Simulation summary

CaWON2 (Pmc21)
functional: r²SCAN
distance to the next valence band: 0.00 eV

FeYBaO4 (Pnma, #62)
functional: r2SCAN+U shifted to the HSE06 gap
refractive index at long wavelengths: 2.08
electronic permittivity: 4.32
refractive index at 589 nm: 2.14
birefringence at long wavelengths: 0.015
birefringence at 589 nm: 0.018
Abbe number: 22

(CH6N3)(BF4) (R3m, #160)
functional: HSE
calculated least direct gap: 7.40 eV
calculated band gap with spin-orbit coupling: 7.35 eV
measured: optical gap 6.42 eV (UV transmission cut-off edge)

rhodonite (Mn4CaSi5O15)
functional: r2SCAN+U
mean Bader basin volume (Ca): 11.7 Å³
mean Bader basin volume (Mn): 10.5 Å³
mean Bader basin volume (Si): 2.8 Å³
mean Bader basin volume (O): 15.2 Å³

Ca2Au5Si (I4mm)
functional: r²SCAN
mean Bader basin volume (Ca): 15.2 Å³
mean Bader basin volume (Au): 29.0 Å³
mean Bader basin volume (Si): 10.6 Å³

Tl2BiU3O12 (R-3m)
functional: r²SCAN
magnetic moment: 0.1 μB/atom

SnGaRbTe3 (Cmcm, #63)
functional: r2SCAN+rVV10
sunlight absorbed by an opaque piece: 67 %
daylight through a 10 nm film: 45 %
width of hyperbolic range: 0.00 eV
mean interband ε2 from 800 to 2500 nm: 3.4

SnRuCa (P4/nmm, #129)
functional: r²SCAN
field gradient Vzz (Ca): -0.99 ×10²¹ V/m²
field gradient's asymmetry (Ca): 0.00
quadrupole coupling size (Ca): 0.974 MHz
highest NQR line (Ca): 0.209 MHz
field gradient Vzz (Ru): 5.71 ×10²¹ V/m²
field gradient's asymmetry (Ru): 0.00